Simulation summary

compound; space group; case; theory; remark; result; expt.
Si5 Sn1; Imm2, no. 44; -; PET-OMAD-S (machine-learned potential); -; "isotropic shear modulus μ (Hill approximation) 39.59 GPa; E_Hill 101.2 GPa; Poisson's ratio (Voigt–Reuss–Hill average) 0.278; Vickers hardness (empirical model) 5.979 GPa; longitudinal sound velocity vl (polycrystalline) 6.287 km/s; aggregate shear-wave velocity VS 3.487 km/s"; -
CaNbB4; P6/mmm; -; r2SCAN+rVV10; -; E_form -0.61 eV per atom; -
B2 Fe1 Mn1; Amm2, no. 38; -; DFT (PBEsol); -; lowest ω_opt(Γ) (< 0 if imaginary) 253.7 cm⁻¹; -
wurtzite InAs; -; -; DFT (r2SCAN); -; mean atomic volume 28.5 A^3/atom; InAs (F-43m): volume 27.79 Å³/atom (diffraction)
Br6 Cd1 Cs1 Ga1; P312, no. 149; -; hybrid DFT (HSE06); without LO-TO splitting; highest Γ-point phonon frequency 199 cm⁻¹; -
Bi1 Cl6 Li1; P312, no. 149; -; DFT (LDA); -; mean atomic volume 22.4 A^3/atom; -
Ag2HfBr4Cl2; C2/m; -; r2SCAN+D3(BJ); -; E_form -1.33 eV per atom; -
Br3 Cl1 F4 Rb2 Sc2; I4mm, no. 107; -; DFT (r2SCAN); -; total (electronic + ionic) dielectric constant 7.0; -
Ag1 Ba2 P1; R3m, no. 160; -; DFT (PBEsol); doubtful; total (electronic + ionic) dielectric constant 16.8; -
Ge2 Ti2 V1 Zr1; P-4m2, no. 115; -1.5% (001) biaxial strain; DFT (r2SCAN); -; N(E) within ~0.2 eV of EF 0.824 states/eV per atom; -
Ba1 Ca2 Mg1; P4/mmm, no. 123; -; hybrid DFT (HSE06); -; mean atomic volume 43.1 A^3/atom; -
A15 Fe; -; -; DFT (r2SCAN); doubtful: two programs disagree under PBEsol; spin polarization around the Fermi energy -67.77 %; -